Calculations on the (100) surface of Hf4N5 (I4/m) with DFT-r2SCAN yield a vacuum work function of 2.19 eV. With r²SCAN+D4, we obtain for orthorhombic CCl2F2 (Freon 12) (Fdd2, No. 43) a ΔHf of -1.13 eV atom⁻¹. With DFT-r2SCAN, we obtain for a (20-21) slab of hexagonal KNi2Ga9 (P6/mmm, No. 191) (spin-unpolarized) a vacuum work function of 4.02 eV. With r²SCAN+D4, we obtain for hexagonal SbCl5 (antimony(V) chloride) (P6_3/mmc, No. 194) a cell volume per atom of 31.4 Å³ per atom. As measured, it has a volume of 32.43 Å³/atom (diffraction). Calculations on a (110) slab of monoclinic Rb4RuO5 (C2, No. 5) with DFT-r2SCAN (remark: may be polar) yield a surface energy per unit area of 0.38 J/m2. Calculations on orthorhombic Ca4GaSi3 (Pmm2, No. 25) with r²SCAN+rVV10 yield a modulus of rigidity of 42 GPa and an elastic modulus (E) of 100 GPa. Calculations on InGeS3 (P-31m) with r²SCAN+rVV10 yield a total magnetic moment per atom of 0.00 μB per atom. With HSEsol, we obtain for orthorhombic InAl2N3 (Cmc2_1, No. 36) a static dielectric constant of 9.3. Calculations on triclinic RuMo2Se4 (P1, No. 1) with r²SCAN+rVV10 yield a modulus of rigidity of 33 GPa and an elastic modulus (E) of 81 GPa. Calculations on Nb4SiC2 (Cmcm) with r²SCAN, from the optical spectrum yield a free-carrier plasma frequency ωp of 3.02 eV. With DFT-r2SCAN, we obtain for monoclinic Tb4C2N (C2/m, No. 12) a ΔHf of -0.82 eV atom⁻¹. Calculations on hexagonal Y5Ge3 (P6_3/mcm, No. 193) with DFT-r2SCAN yield a mass density of 5.46 g/cm^3, an energy relative to the most stable decomposition products of -41 meV per atom, an atomisation energy per atom of 4.96 eV atom⁻¹ and an electronic density of states at the Fermi level N(EF) of 0.49 per eV per atom. When it is measured, the density is 5.4 g/cm³ (hexagonal).